First-principles data

rock-salt zirconium monocarbide, at 3 GPa by PET-OMAD-S (machine-learned potential) => longitudinal sound speed in the polycrystalline material 7.837 km/s, speed of sound (shear waves, polycrystal) 4.573 km/s, Debye characteristic temperature from elastic data 649.7 K [expt.: ZrC (Fm-3m) at ambient pressure: longitudinal speed of sound = 8.24 km/s (298 K); ZrC (NaCl type, Fm-3m) at ambient pressure: Debye temperature = 690 K (from elastic constants)]
Mo<sub>2</sub>Zr Laves phase by PET-OMAD-S (machine-learned potential) => longitudinal sound speed in the polycrystalline material 5.099 km/s, speed of sound (shear waves, polycrystal) 2.112 km/s, Debye characteristic temperature from elastic data 272.5 K [expt.: longitudinal speed of sound = 5.733 km/s (polycrystal, 99.3% dense, ultrasonic), transverse speed of sound = 2.762 km/s (polycrystal, 99.3% dense, ultrasonic)]
ScPt2 (space group Fd-3m) by PET-OMAD-S (machine-learned potential) => longitudinal sound speed in the polycrystalline material 4.646 km/s, speed of sound (shear waves, polycrystal) 2.501 km/s, Debye characteristic temperature from elastic data 323.1 K
full-Heusler HfNi<sub>2</sub>Sn by PET-OMAD-S (machine-learned potential) => longitudinal sound speed in the polycrystalline material 4.408 km/s, speed of sound (shear waves, polycrystal) 2.114 km/s, Debye characteristic temperature from elastic data 287.6 K [expt.: Debye temperature = 280 K (calorimetric, low-temperature specific heat)]